DFT results

## As1 Bi1 Si1 Zn1 (space group R3m)
PET-OMAD-S (machine-learned potential) results
shear modulus (Hill average): 22.89 GPa
Young's modulus (Hill average): 59.47 GPa
elastic constant C11: 99.91 GPa
elastic constant C12: 41.42 GPa
elastic constant C13: 21.78 GPa
elastic constant C33: 81.04 GPa

## As2 Ga3 In1 Sb2 (space group Fmm2)
PET-MAD-S 1.6 (machine-learned potential) results
shear modulus (Hill average): 31.21 GPa
Young's modulus (Hill average): 78.31 GPa
highest zone-centre vibration of the computed cell: 238.3 cm⁻¹
energy of mixing from In2AsSb and Ga2AsSb in the P-4m2 structure: 10.68 meV/atom
Poisson's ratio (Hill average): 0.254
Vickers hardness (empirical estimate): 4.713 GPa

## Mo6 W1 (space group C2/m)
EAM (force field) results
shear modulus (Hill average): 128.9 GPa
Young's modulus (Hill average): 335.7 GPa
Poisson's ratio (Hill average): 0.302
longitudinal speed of sound in a polycrystal: 6.296 km/s
transverse speed of sound in a polycrystal: 3.351 km/s
elastic Debye temperature: 445.2 K

## Al1 In1 N10 Sc8 (space group P2/m)
LDA results
shear modulus (Hill average): 157.7 GPa
Young's modulus (Hill average): 384.1 GPa
highest zone-centre vibration of the computed cell: 688.9 cm⁻¹
energy of mixing from Sc4InN5 and Sc4AlN5 in the R-3m structure: 12.11 meV/atom
Poisson's ratio (Hill average): 0.218
longitudinal speed of sound in a polycrystal: 9.412 km/s

## ordered Mg0.2Zn0.8O (space group R3m)
PBEsol+D3(BJ) results
shear modulus (Hill average): 31.32 GPa
Young's modulus (Hill average): 87.53 GPa
elastic constant C11: 204.7 GPa
elastic constant C12: 117.9 GPa

## Ba3 O9 Sn1 Ti1 Zr1 (space group Amm2)
rigid-ion Morse (force field) results
shear modulus (Hill average): 94.43 GPa
Young's modulus (Hill average): 237.8 GPa
highest zone-centre vibration of the computed cell: 872.4 cm⁻¹

## Bi2 S3 Sb2 Se3 (space group Cm)
PET-OMAD-S+D3(BJ) (machine-learned potential) results
shear modulus (Hill average): 19.36 GPa
Young's modulus (Hill average): 50.50 GPa
highest zone-centre vibration of the computed cell: 286.7 cm⁻¹
Poisson's ratio (Hill average): 0.304

## ScInGeSiO7 (space group P1)
PBEsol results
shear modulus (Hill average): 55.19 GPa
Young's modulus (Hill average): 146.8 GPa
highest zone-centre vibration of the computed cell: 1059 cm⁻¹
energy of mixing from In2GeSiO7 and Sc2GeSiO7 in the Cm structure: 2.443 meV/atom
Poisson's ratio (Hill average): 0.330
longitudinal speed of sound in a polycrystal: 6.878 km/s

## Li12Cl9IBr2 (space group C2/m)
MACE-MPA-0 (machine-learned potential) results
shear modulus (Hill average): 17.22 GPa
Young's modulus (Hill average): 43.48 GPa
highest zone-centre vibration of the computed cell: 410.5 cm⁻¹
energy of mixing from Li4Cl3Br and Li4Cl3I in the R-3m structure: 0.046 meV/atom

## Al2 N1 P1 (space group P-4m2)
PET-OMat-S (machine-learned potential) results
shear modulus (Hill average): 68.97 GPa
Young's modulus (Hill average): 173.7 GPa
energy of mixing from AlN and AlP in the F-43m structure: 273.6 meV/atom
Poisson's ratio (Hill average): 0.259
longitudinal speed of sound in a polycrystal: 8.812 km/s
transverse speed of sound in a polycrystal: 5.027 km/s

## In4 S1 Se1 Te2 (space group Pm)
MACE-MPA-0+D3(BJ) (machine-learned potential) results
shear modulus (Hill average): 11.14 GPa
Young's modulus (Hill average): 28.13 GPa
Poisson's ratio (Hill average): 0.263

## ordered HfS0.5Se1.5 (space group Pm)
MACE-MPA-0+D3(BJ) (machine-learned potential) results
shear modulus (Hill average): 27.25 GPa
Young's modulus (Hill average): 65.40 GPa
Poisson's ratio (Hill average): 0.200

## Ca1 O6 Sr1 Ti2 (space group Fm-3m)
PBEsol results
shear modulus (Hill average): 114.7 GPa
Young's modulus (Hill average): 286.0 GPa
Poisson's ratio (Hill average): 0.247
longitudinal speed of sound in a polycrystal: 8.628 km/s
transverse speed of sound in a polycrystal: 5.004 km/s
elastic Debye temperature: 730.8 K

## In2GaSc2AlN6 (space group Cm)
PET-OMAD-S (machine-learned potential) results
shear modulus (Hill average): 60.42 GPa
Young's modulus (Hill average): 160.0 GPa
highest zone-centre vibration of the computed cell: 660.9 cm⁻¹
energy of mixing from In2GaAl3N6 and In2GaSc3N6 in the P31m structure: -6.982 meV/atom

## ordered InSe0.625S0.375 (space group Cm)
PET-OMAD-S+D3(BJ) (machine-learned potential) results
shear modulus (Hill average): 18.90 GPa
Young's modulus (Hill average): 48.13 GPa
Poisson's ratio (Hill average): 0.273

## As2 Ga6 In6 P9 Sb1 (space group Pm)
PET-OMat-S (machine-learned potential) results
shear modulus (Hill average): 34.61 GPa
Young's modulus (Hill average): 87.12 GPa
highest zone-centre vibration of the computed cell: 340.6 cm⁻¹
energy of mixing from In2Ga2P3As and In2Ga2P3Sb in the Pmm2 structure: 2.602 meV/atom

## ordered AlSb0.25As0.75 (space group P-43m)
PBE+D3(BJ) results
shear modulus (Hill average): 37.64 GPa
Young's modulus (Hill average): 95.32 GPa
highest zone-centre vibration of the computed cell: 392.3 cm⁻¹
energy of mixing from AlAs and AlSb in the F-43m structure: 26.83 meV/atom
Poisson's ratio (Hill average): 0.266
Vickers hardness (empirical estimate): 5.683 GPa

## Al1 Cu3 In2 O6 (space group C2/m)
PBE results
shear modulus (Hill average): 47.93 GPa
Young's modulus (Hill average): 128.5 GPa

## Al1 Ga1 In2 Sb4 (space group Pmm2)
PBEsol results
shear modulus (Hill average): 23.45 GPa
Young's modulus (Hill average): 59.82 GPa
Poisson's ratio (Hill average): 0.276
Vickers hardness (empirical estimate): 3.541 GPa
longitudinal speed of sound in a polycrystal: 3.768 km/s
transverse speed of sound in a polycrystal: 2.097 km/s

## Cd2 N4 W1 Zn1 (space group Pc)
PET-OMat-S (machine-learned potential) results
shear modulus (Hill average): 42.49 GPa
Young's modulus (Hill average): 113.9 GPa
highest zone-centre vibration of the computed cell: 860.8 cm⁻¹
energy of mixing from Zn3WN4 and Cd3WN4 in the Pmn21 structure: 1.517 meV/atom
Poisson's ratio (Hill average): 0.340
longitudinal speed of sound in a polycrystal: 4.835 km/s

## ordered CdTe0.75Se0.25 (space group P-43m)
bond-order (force field) results
shear modulus (Hill average): 17.70 GPa
Young's modulus (Hill average): 46.35 GPa
energy of mixing from CdTe and CdSe in the F-43m structure: 9.449 meV/atom
Poisson's ratio (Hill average): 0.309
longitudinal speed of sound in a polycrystal: 3.308 km/s
transverse speed of sound in a polycrystal: 1.739 km/s

## Ni1 Si1 Ti1 (space group F-43m)
PET-OMat-S (machine-learned potential) results
shear modulus (Hill average): 90.04 GPa
Young's modulus (Hill average): 222.2 GPa
elastic constant C11: 256.4 GPa
elastic constant C12: 80.34 GPa
elastic constant C44: 91.41 GPa
Poisson's ratio (Hill average): 0.234

## indium monophosphide (InP)
r²SCAN results
shear modulus (Hill average): 34.37 GPa
Young's modulus (Hill average): 88.32 GPa
elastic constant C11: 98.18 GPa
elastic constant C12: 53.55 GPa
elastic constant C44: 45.91 GPa
longitudinal speed of sound in a polycrystal: 4.931 km/s
lab value: shear modulus 36.5 GPa (zincblende, isotropic polycrystal average), Young's modulus 89 GPa, C11 102.2 GPa (zinc blende, 300 K), C12 57.6 GPa (single crystal, 298 K), C44 46 GPa, longitudinal speed of sound 5.16 km/s

## Ge1 O7 Sc2 Si1 (space group Cm)
PBEsol results
shear modulus (Hill average): 59.16 GPa
Young's modulus (Hill average): 156.7 GPa
Poisson's ratio (Hill average): 0.325
longitudinal speed of sound in a polycrystal: 7.719 km/s
transverse speed of sound in a polycrystal: 3.933 km/s
elastic Debye temperature: 574.0 K

## Nb4C3N2 (space group C2/m)
PET-OMat-S (machine-learned potential) results
shear modulus (Hill average): 95.27 GPa
Young's modulus (Hill average): 235.5 GPa
highest zone-centre vibration of the computed cell: 818.6 cm⁻¹
Poisson's ratio (Hill average): 0.236
longitudinal speed of sound in a polycrystal: 6.575 km/s
transverse speed of sound in a polycrystal: 3.866 km/s

## Cd4 O8 Si1 Sn1 (space group P2/m)
SevenNet-l3i5 (machine-learned potential) results
shear modulus (Hill average): 45.34 GPa
Young's modulus (Hill average): 123.4 GPa
highest zone-centre vibration of the computed cell: 737.3 cm⁻¹
Poisson's ratio (Hill average): 0.360
longitudinal speed of sound in a polycrystal: 5.460 km/s
transverse speed of sound in a polycrystal: 2.551 km/s

## Hf3 S4 Si4 Zr1 (space group I4mm)
PBEsol results
shear modulus (Hill average): 94.92 GPa
Young's modulus (Hill average): 233.6 GPa
highest zone-centre vibration of the computed cell: 432.3 cm⁻¹
energy of mixing from ZrSiS and HfSiS in the P4/nmm structure: 0.200 meV/atom
Poisson's ratio (Hill average): 0.231
longitudinal speed of sound in a polycrystal: 6.062 km/s

## Br1 Cd1 Cl5 Cs2 Pb1 (space group Pmmm)
SevenNet-0 (machine-learned potential) results
shear modulus (Hill average): 8.67 GPa
Young's modulus (Hill average): 23.24 GPa
highest zone-centre vibration of the computed cell: 224.0 cm⁻¹
Poisson's ratio (Hill average): 0.340
longitudinal speed of sound in a polycrystal: 2.990 km/s
transverse speed of sound in a polycrystal: 1.471 km/s

## Ba1 Ga2 Zn2 (space group P4/nmm)
PET-OMat-S (machine-learned potential) results
shear modulus (Hill average): 25.04 GPa
Young's modulus (Hill average): 62.88 GPa
elastic constant C11: 78.83 GPa
elastic constant C12: 16.96 GPa
elastic constant C13: 31.36 GPa
elastic constant C33: 69.29 GPa

## Co1 Cu1 Ni1 (space group Imm2)
EAM (force field) results
shear modulus (Hill average): 71.30 GPa
Young's modulus (Hill average): 186.5 GPa
Poisson's ratio (Hill average): 0.308
longitudinal speed of sound in a polycrystal: 5.373 km/s
transverse speed of sound in a polycrystal: 2.829 km/s
elastic Debye temperature: 420.2 K

## YTaGa6 (space group I4mm)
PET-MAD-S 1.6 (machine-learned potential) results
remark: doubtful: it relaxed to a cell whose proportions differ from the given one's by over 8%
shear modulus (Hill average): 49.17 GPa
Young's modulus (Hill average): 124.2 GPa
elastic constant C11: 166.7 GPa
elastic constant C12: 54.85 GPa
elastic constant C13: 66.52 GPa
elastic constant C33: 98.41 GPa

## Cd5 S2 Se1 Te2 (space group R3m)
Stillinger-Weber (force field) results
shear modulus (Hill average): 26.68 GPa
Young's modulus (Hill average): 67.83 GPa
elastic constant C11: 83.80 GPa
elastic constant C12: 30.72 GPa
elastic constant C13: 30.11 GPa
elastic constant C33: 95.94 GPa